Simulation summary

According to r²SCAN, a (001) slab of Cu2HfSSe2 [C2/m] (13.3 Å thick film) has an ionisation energy of 4.57 eV. At the BEEF-vdW level, a 2D sheet of GaAlSe3 shows an ionisation energy of 6.37 eV. At the PBEsol level, a (010) slab of SnSeTe [Pnma] (6.0 Å thick film) shows an ionisation energy of 5.03 eV. According to HISS, the (11-20) surface of InAlPSb [P3m1] (10.6 Å film) has an ionisation energy of 5.32 eV. At the PBEsol level, the (100) surface of RbMgSb [P4/nmm] (7.3 Å film) shows an ionisation energy of 3.57 eV. According to HSE06, the (110) surface of Mg5ZnO6 [P-4m2] (11.9 Å film) has an ionisation energy of 6.03 eV. According to r2SCAN+D3(BJ), a (010) slab of Ga5P3Sb2 [Imm2] (10.1 Å thick film) has an ionisation energy of 4.82 eV. According to HSE06+D3, a sheet of MgMoO4 [C2/c] (1 layer) has an ionisation energy of 9.19 eV. At the r²SCAN level, a (100) slab of BaCdBiF [P4/nmm] (9.3 Å thick film) shows an ionisation energy of 2.99 eV. According to HSE06, a (010) slab of Ba2SrIn2As4 [C2/m] (8.7 Å thick film) has an ionisation energy of 3.19 eV. At the r²SCAN level, a (001) slab of BaCdO2 [Pnma] (11.9 Å thick film) shows an ionisation energy of 5.34 eV. According to r2SCAN+SOC, the (010) surface of AgGeSiP3 [Cm] (7.5 Å film) has an ionisation energy of 5.41 eV. At the HSE06 level, a (100) slab of ScGeSe [P4/nmm] (7.3 Å thick film) shows an ionisation energy of 5.33 eV. At the r²SCAN level, a (100) thin film of K2CdGeSe4 (about 8 Å thick, orientation given in the ordered crystal's axes, with sulfur in place of the outermost selenium) shows an ionisation energy of 5.79 eV. According to r2SCAN+SOC, the (101) surface of Ca4InSb [P4/mmm] (17.2 Å film) has an ionisation energy of 2.43 eV. At the HSE06 level, a (100) slab of Ag3AsSe4 [Pmn21] (4.0 Å thick film) shows an ionisation energy of 5.73 eV. At the HSE06 level, a (001) slab of BaTeS3 [Pnma] (16.5 Å thick film) shows an ionisation energy of 5.38 eV. At the HSE06 level, a (11-20) thin film of K2CuCoH6 (≈11-Å-thick layer, indices in the ordered crystal's lattice basis) shows an ionisation energy of 3.73 eV. According to r²SCAN, a (010) slab of BeZn3SeTe3 [Cm] (6.2 Å thick film) has an ionisation energy of 5.75 eV. At the HSE12s level, a 2D sheet of LaH2Cl shows an ionisation energy of 6.71 eV. According to r2SCAN+SOC, the (001) surface of CuGaOS [P21/c] (14.7 Å film) has an ionisation energy of 4.96 eV. According to HSE06, a (11-20) slab of Cd5S3Te2 [R3m] (4.3 Å thick film) has an ionisation energy of 6.22 eV. According to r2SCAN+rVV10, a (010) slab of Pb4SnS5 [C2/m] (8.3 Å thick film) has an ionisation energy of 4.57 eV. At the HSE06+D3 level, a 2D sheet of indium(II) telluride [R-3m] (1 layer thick) shows an ionisation energy of 5.81 eV. According to HLE17, a (110) slab of Cu2SiSeTe2 [Cmc21] (12.1 Å thick film) has an ionisation energy of 6.28 eV. According to WC, a (101) slab of VMoTaO6 [P-421m] (8.3 Å thick film) has an ionisation energy of 4.66 eV. At the HSE06 level, a sheet of ZrSn2S2Se4 (remark: doubtful) shows an ionisation energy of 6.61 eV. According to HSE06, a (100) slab of MgSbSe2Br [C2/m] (13.0 Å thick film) has an ionisation energy of 5.87 eV. As measured, Ge2SSe (alloy, Pnma) has an ionisation energy of 5.6 eV (XPS). According to HSE12, a 2D sheet of Ge2SSe [P21/c] (1 layer thick) has an ionisation energy of 5.11 eV. At the r²SCAN level, a (100) slab of CdHg2STe2 [Imm2] (11.2 Å thick film) shows an ionisation energy of 5.27 eV. At the r2SCAN+SOC level, a (100) slab of Zr2PtGe2 [P4/mbm] (6.5 Å thick film) shows an ionisation energy of 3.77 eV. According to r2SCAN+SOC, a (110) slab of chalcopyrite zinc tin nitride [I-42d] (10.0 Å thick film) has an ionisation energy of 5.51 eV.